Calculated properties

Within PBEsol, a (110) film of CaTe (about 9 Å thick, with Cd for the outermost Ca) is found to have an electron affinity of 5.30 eV. Within r2SCAN, the (11-20) surface of CuPt-ordered In<sub>0.5</sub>Ga<sub>0.5</sub>As (d<sub>slab</sub> = 8.3 Å) is found to have an electron affinity of 3.83 eV. Se substituting for S in a sheet of SiS2 (1 in 24) was studied in PBE+D4, where its electron affinity equals 3.86 eV. As measured, ZrO2 (phase not stated) has an electron affinity of 2.07 eV. Within HSE06@PBE, the (100) surface of rutile-type zirconium dioxide (d<sub>slab</sub> = 9.8 Å) is found to have an electron affinity of 2.90 eV. Within PW91, the (001) surface of arsenopyrite (iron sulfarsenide) (d<sub>slab</sub> = 5.3 Å) (remark: doubtful) is found to have an electron affinity of 4.82 eV. Within PBEsol, the (001) surface of Ba<sub>2</sub>HfO<sub>4</sub> (I4/mmm) (d<sub>slab</sub> = 13.5 Å) is found to have an electron affinity of 0.77 eV. The (10-10) surface of wurtzite BP (P63mc) (13.8 Å film) was studied in HSE06@PBE, where its electron affinity equals 4.10 eV. Within PBEsol, the (11-20) surface of ordered Cd<sub>0.5</sub>Hg<sub>0.5</sub>S<sub>0.75</sub>Se<sub>0.25</sub> (P3m1) (d<sub>slab</sub> = 4.3 Å) is found to have an electron affinity of 3.92 eV. The (11-20) surface of Y<sub>2</sub>ScAlO<sub>6</sub> (P-6m2) (d<sub>slab</sub> = 5.3 Å) was studied in PBEsol, where its electron affinity equals 1.91 eV. Within rev-vdW-DF2, a two-dimensional structure of GeBiSbSe<sub>4</sub> (R3m) (number of layers: 1) (remark: doubtful) is found to have an electron affinity of 5.86 eV. Within PBE, the (11-20) surface of MgScAlO<sub>4</sub> (R3m) (d<sub>slab</sub> = 6.5 Å) is found to have an electron affinity of 2.03 eV. As measured, the (100) surface of Ga2O3 (C2/m) has an electron affinity of 4 eV (single crystal, (100) face, photoemission spectroscopy). Within LDA, the (100) surface of monoclinic gallium(III) oxide (d<sub>slab</sub> = 18.2 Å) is found to have an electron affinity of 5.68 eV. A two-dimensional structure of Bi<sub>3</sub>SbTe<sub>6</sub> (Cm) (thickness of 2 layers) was studied in LDA, where its electron affinity equals 4.67 eV. A two-dimensional structure of ordered In<sub>0.5</sub>Ga<sub>0.5</sub>Se (P6<sub>3</sub>mc) (number of layers: 1) was studied in PBE+D3(BJ) (remark: doubtful), where its electron affinity equals 4.24 eV. Within PBE+D3(BJ), the (11-20) surface of LiSbTe2 (R-3m) (4.3 Å film) is found to have an electron affinity of 3.16 eV. Within r2SCAN, the (11-20) surface of GeSi2 (P3m1) (7.9 Å film, hydrogen-capped) is found to have an electron affinity of 3.34 eV.